- LiBa2AgP2 (P-6m2): N12 (remark: doubtful) mean electronic relative permittivity 10.62, long-wavelength refractive index (mean over directions) 3.259
- cubic Na2LiRhH6 (No. 225): PBEsol mean electronic relative permittivity 4.297, long-wavelength refractive index (mean over directions) 2.073, birefringence (extraordinary less ordinary index) 0.000
- In3Al2P4As (C2): PBEsol (remark: doubtful) mean electronic relative permittivity 10.25, long-wavelength refractive index (mean over directions) 3.201
- tetragonal CdZn4S3Se2 (No. 119): PBEsol (remark: doubtful) mean electronic relative permittivity 6.769, long-wavelength refractive index (mean over directions) 2.602
- MgBeSn2P4 (I-4): PBEsol (remark: doubtful) mean electronic relative permittivity 10.68, long-wavelength refractive index (mean over directions) 3.268
- Cu4Al2InGaO8 (C2/m): PBEsol (remark: doubtful) mean electronic relative permittivity 5.706, long-wavelength refractive index (mean over directions) 2.389
- tetragonal ZnHfN2 (No. 122): EV93 mean electronic relative permittivity 6.386, long-wavelength refractive index (mean over directions) 2.527, birefringence (extraordinary less ordinary index) 0.059
- nordenskiöldine (CaB2SnO6): r²SCAN+D3(BJ)-ATM mean electronic relative permittivity 3.092, long-wavelength refractive index (mean over directions) 1.758, birefringence (extraordinary less ordinary index) -0.121 [experiment: refractive index 1.778 (at 589 nm, in the basal plane, mineral optical data), size of the birefringence 0.118 (nordenskioldine)]
- K2PdZnCdCl8 (Cm): PBEsol mean electronic relative permittivity 3.438, long-wavelength refractive index (mean over directions) 1.854
- monoclinic ThTi2O6 (thorium titanate) (No. 12): r²SCAN+D3(BJ)-ATM mean electronic relative permittivity 5.052, long-wavelength refractive index (mean over directions) 2.248
- hexagonal Ca2Pb3As3O12Br (No. 176): r2SCAN mean electronic relative permittivity 3.997, long-wavelength refractive index (mean over directions) 1.999, birefringence (extraordinary less ordinary index) 0.030
- tetragonal PbCd3Se4 (No. 121): PBEsol mean electronic relative permittivity 7.577, long-wavelength refractive index (mean over directions) 2.753
- monoclinic Cu2AgAuGa4O8 (No. 12): PBEsol (remark: doubtful) mean electronic relative permittivity 6.728, long-wavelength refractive index (mean over directions) 2.594
- orthorhombic HfSnGeSiO8 (No. 44): PBEsol mean electronic relative permittivity 4.391, long-wavelength refractive index (mean over directions) 2.095
- BaSr5N3H3 (P31m): PBEsol mean electronic relative permittivity 6.527, long-wavelength refractive index (mean over directions) 2.555
- monoclinic Ag2SiTe3 (No. 14): EV93 (remark: doubtful) mean electronic relative permittivity 10.99, long-wavelength refractive index (mean over directions) 3.314
- GaAl3As2SbP (Pm): PBEsol (remark: doubtful) mean electronic relative permittivity 11.11, long-wavelength refractive index (mean over directions) 3.332
- tetragonal Li4SO (No. 123): PBEsol mean electronic relative permittivity 3.663, long-wavelength refractive index (mean over directions) 1.914, birefringence (extraordinary less ordinary index) 0.010
- ThPbI5Br (Cc): PBEsol mean electronic relative permittivity 5.544, long-wavelength refractive index (mean over directions) 2.354
- rhombohedral La4Cs4SeS3Te4 (No. 160): PBEsol mean electronic relative permittivity 5.900, long-wavelength refractive index (mean over directions) 2.429
- rhombohedral ScGa3Al3N7 (No. 160): r²SCAN+D3(BJ) mean electronic relative permittivity 6.393, long-wavelength refractive index (mean over directions) 2.529
- monoclinic BaSrAg2Sb2Se6 (No. 6): PBEsol (remark: doubtful) mean electronic relative permittivity 11.37, long-wavelength refractive index (mean over directions) 3.373
- B4PAs2Sb (Cm): EV93 mean electronic relative permittivity 10.01, long-wavelength refractive index (mean over directions) 3.163
- BeCuGaSe3 (Cm): PBEsol (remark: doubtful) mean electronic relative permittivity 9.338, long-wavelength refractive index (mean over directions) 3.056
- YSc3Al4N8 (Cm): PBEsol (remark: doubtful) mean electronic relative permittivity 8.141, long-wavelength refractive index (mean over directions) 2.853
- BaAl4O7 (C2/c): EV93 mean electronic relative permittivity 2.750, long-wavelength refractive index (mean over directions) 1.658
- alpha-lithium metagallate: PBEsol mean electronic relative permittivity 3.735, long-wavelength refractive index (mean over directions) 1.933, birefringence (extraordinary less ordinary index) -0.156 [experiment: LiGaO2 (Pna21): electronic permittivity 2.93 (along b, by spectroscopic ellipsometry), refractive index 1.7477 (single crystal, at 500 nm, least principal value)]
- Ge2SnN4 (R3m): PBEsol (remark: doubtful) mean electronic relative permittivity 7.652, long-wavelength refractive index (mean over directions) 2.766
- Ca3MgS3O (Amm2): PBEsol mean electronic relative permittivity 4.646, long-wavelength refractive index (mean over directions) 2.155
- orthorhombic RbNaCuAs (No. 40): PBEsol (remark: doubtful) mean electronic relative permittivity 8.249, long-wavelength refractive index (mean over directions) 2.872
- orthorhombic Bi3SbS6 (No. 36): N12 mean electronic relative permittivity 10.78, long-wavelength refractive index (mean over directions) 3.283
- orthorhombic MgZnAl4O8 (No. 38): PBEsol mean electronic relative permittivity 3.539, long-wavelength refractive index (mean over directions) 1.881